[DFT (LDA)] hcp La in P63/mmc, -1.6% biaxial strain in the (0001) plane: average volume per atom = 31.8 Å³/atom; vs expt.: unstrained La (Fm-3m): volume 37.03 Å³/atom (diffraction)